Computed values

formula; space group; expt.; theory; shear modulus (Hill average) [GPa]; Young's modulus (Hill average) [GPa]; elastic constant C11 [GPa]; elastic constant C12 [GPa]; elastic constant C44 [GPa]; Poisson's ratio (Hill average)
zincblende gallium(III) antimonide; F-43m, no. 216; shear modulus 34.2 GPa (isotropic average of measured elastic constants), Young's modulus 76 GPa (sphalerite), C11 88.87 GPa (single crystal, 293 K, ultrasonic), C12 40.4 GPa (ZnS type, single crystal, adiabatic), C44 43.3 GPa (cubic, 298 K), Poisson's ratio 0.3 (sphalerite); PET-OMAD-S (machine-learned potential); 26.31; 66.75; 71.02; 36.56; 34.95; 0.268